## ordered Hf0.5Zr0.5SiO4 in #119
HSE06@PBE results
computed direct gap Eg,dir: 7.383 eV

## β-Y2Si2O7, [001] axis strained uniaxially by +1%
GW (G₀W₀@PBEsol) results
computed direct gap Eg,dir: 6.923 eV

## ilmenite-type ZnSnO3 in R-3
PBE results
computed direct gap Eg,dir: 1.591 eV
experiment: optical gap = 3.7 eV (at an unstated temperature, by optical absorption)

## Mo2S3Se in P3m1
PBE results
computed direct gap Eg,dir: 1.319 eV

## ordered Al0.5In0.5GaO3 in #164
PBEsol results
computed direct gap Eg,dir: 2.254 eV

## Na3AuH4O4 in #8, with the lattice vectors of Na3AgH4O4
PBE+D3(BJ) results
computed direct gap Eg,dir: 0.283 eV

## TaNb2AsO10 in #6
HSE06@PBE results
computed direct gap Eg,dir: 3.827 eV

## ZnTlAlO4 in #160
PBE0 results
computed direct gap Eg,dir: 2.996 eV

## GeSi2 in #164, [1-100] axis strained uniaxially by +1.2%
GW (G₀W₀@PBE) results
computed direct gap Eg,dir: 1.614 eV

## GeSi2O6 in #5
HSE06@PBE results
computed direct gap Eg,dir: 6.682 eV

## MgSnSSe in R3m
HSE06 results
computed direct gap Eg,dir: 1.150 eV

## GeSb2Se2Te2, 2D slab, uniaxially strained in-plane by -1%, normal to a shortest lattice vector
HSE06@PBE results
computed direct gap Eg,dir: 1.036 eV

## Be3CdO4 in I-42m, on the lattice of Be3MgO4
HSE06 results
computed direct gap Eg,dir: 5.209 eV

## zincblende AlP in #216, with the lattice vectors of GaP
PBE0 results
computed direct gap Eg,dir: 5.107 eV
experiment: unstrained AlP (F-43m): smallest direct gap = 3.62 eV

## Sr2CaMoO6 in #225, at 8 GPa
PBEsol results
computed direct gap Eg,dir: 2.214 eV
experiment: Sr2CaMoO6 (P21/c) at ambient pressure: band gap = 2.7 eV (powder, diffuse reflectance)

## ordered Si2.5Ge0.5N4 in #6
LDA results
computed direct gap Eg,dir: 4.185 eV

## ZnCl2 in R-3m
GW (G₀W₀@PBE) results
computed direct gap Eg,dir: 6.368 eV

## In3P2As in P3m1, -1.5% biaxial strain in the (0001) plane, other dimensions held
HSE06 results
computed direct gap Eg,dir: 1.101 eV

## K2WO4 in #12, at 9 GPa
PBE results
computed direct gap Eg,dir: 4.718 eV

## Sc3Zn2CdGa3O12 in #8
HSE06 results
computed direct gap Eg,dir: 3.943 eV

## ordered YIn0.5Ga0.5O3 in #187
HSE06@PBE results
computed direct gap Eg,dir: 4.203 eV

## BiInSe3, 2D slab
HSE06@PBE results
computed direct gap Eg,dir: 1.095 eV

## GaAlN2 in P3m1, -1% biaxial strain in the (0001) plane
HSE06@PBE results
computed direct gap Eg,dir: 4.129 eV

## PbCl2 in #64
GW (G₀W₀@PBE) results
computed direct gap Eg,dir: 4.720 eV
experiment: PbCl2 (orthorhombic, Pnma): band gap = 4.86 eV (5 K, from n=1 and n=2 excitons, assumed hydrogenic, exciton series)